Computed values

Task: estimate the DFT-LDA result for WMoS4 [Pmn21].
Answer: DOS near EF (about ±0.4 eV) 0.306 states/eV per atom

Task: estimate the PET-MAD-S 1.6 (machine-learned potential) result for orthorhombic Cu3TaAs2I2 [#35].
Answer: incompressibility 28 GPa

Q: What does PET-MAD-S 1.6 (machine-learned potential) give for orthorhombic TlInAsBr [#69] (+3% (001) biaxial strain, out-of-plane dimension fixed)?
A: The strain energy is 9.793 meV/atom and the average in-plane normal stress (+ tensile, − compressive) is 1.658 GPa.

Task: estimate the PBE0 result for cubic CeO2 (+1.5% [110]/[001] shear strain).
Answer: calculated energy band gap 4.20 eV
When unstrained CeO2 (Fm-3m) is measured, the band gap is 3.2 eV (bulk).

Q: What does DFT (PBEsol) give for 15R-SiC (uniaxial [0001] strain of +0.5%)?
A: The hole effective mass mh* harmonically averaged over directions is 0.702 mₑ, the strain energy is 0.437 meV/atom and the σ_uniaxial (tensile > 0) is 2.712 GPa.
Experimentally, unstrained SiC (alpha, wurtzite, P63mc) has a hole mass of 1 m_e (300 K).

Task: estimate the SevenNet-0 (machine-learned potential) result for tetragonal CdGaAlSe4 [#82].
Answer: incompressibility 28 GPa

Q: What does r2SCAN meta-GGA give for monoclinic Ta3Ag [#10] (fixed Mo3Ag cell)?
A: The DOS near EF (about ±0.2 eV) is 0.771 states/eV per atom and the mean carrier speed at the Fermi energy is 4.024 10⁵ m/s.

Q: What does DFT (PBEsol) give for Pb2FeTaO6 [P4/mmm] (+2.4% biaxial strain in the (001) plane, other dimensions held) (remark: not the ground state)?
A: The total magnetic moment per atom is 0.40 μB per atom.

Q: What does r²SCAN+D3(BJ) give for monoclinic TiPtS2Se2 [#6]?
A: The volume per atom is 20.4 Å³ per atom.

Q: What does DFT (PBE) give for epsilon-Ag3Sn (-0.75% biaxial strain parallel to (001))?
A: The DOS near EF (about ±0.2 eV) is 0.298 states/eV per atom and the average in-plane normal stress (+ tensile, − compressive) is -0.476 GPa.

Q: What does DFT (PBE) give for monoclinic Ba2Sr2Sn3Si5 [#8] (-3% (001) biaxial strain, out-of-plane dimension fixed)?
A: The DOS near EF (about ±0.4 eV) is 0.212 states/eV per atom, the strain energy is 19.84 meV/atom and the average in-plane normal stress (+ tensile, − compressive) is -3.898 GPa.

Task: estimate the AM05 result for HfZr5N6 [P-6m2].
Answer: DOS near EF (about ±0.4 eV) 0.272 states/eV per atom

Task: estimate the rev-vdW-DF2 result for hexagonal ThZn2 [#191] (+2.4% [1-100]/[11-20] shear strain) (remark: doubtful).
Answer: mean carrier speed at the Fermi energy 3.288 10⁵ m/s

Q: What does r2SCAN meta-GGA give for hexagonal RbV3Ge2O9 [#194]?
A: The largest local spin magnetic moment μ_spin is 1.850 μ_B.

Task: estimate the PBE+U result for orthorhombic CaCd2V2O7 [#36].
Answer: volume per atom 11.9 Å³ per atom

Q: What does DFT (PBE) give for monoclinic W3MoSi8 [#12] (at 8 GPa)?
A: The volume per atom is 13.2 Å³ per atom.

Q: What does PET-OMat-S+D3(BJ) (machine-learned potential) give for trigonal Hf2SSe3 [#164] (ordered, space group P-3m1, 12% unlike pairs)?
A: The total energy with respect to the P3m1-ordered phase is -0.402 meV/atom.

Task: estimate the PBE+D3 result for wurtzite GaAs.
Answer: calculated lowest direct bandgap 0.235 eV
Experiment gives GaAs (zincblende, F-43m) a band gap of 1.42 eV (300 K, spectroscopic ellipsometry).

Q: What does DFT (PBEsol) give for tetragonal ZnCdS2 [#123]?
A: The volume per atom is 18.0 Å³ per atom.

Task: estimate the PET-MAD-S 1.6 (machine-learned potential) result for rhombohedral La3Ir8Ag [#160].
Answer: elastic stiffness constant C44 45.50 GPa

Q: What does MACE-MPA-0 (machine-learned potential) give for CdHg2Te3 [Imm2] (+2.4% biaxial strain in the (001) plane)?
A: The strain energy is 4.764 meV/atom and the average in-plane normal stress (+ tensile, − compressive) is 0.867 GPa.

Task: estimate the DFT (PBE) result for orthorhombic CsCdF2I [#47] (-1% biaxial strain parallel to (001)) (remark: doubtful).
Answer: hole effective mass mh* harmonically averaged over directions 0.703 mₑ

Q: What does DFT (PBEsol) give for K6MnSe4 [P63mc] (spins ferromagnetic)?
A: The total magnetic moment per atom is 0.45 μB per atom.

Task: estimate the B3LYP result for monoclinic Mg4SeTe3 [#8] (+3% (001) biaxial strain, out-of-plane dimension fixed).
Answer: calculated lowest direct bandgap 3.012 eV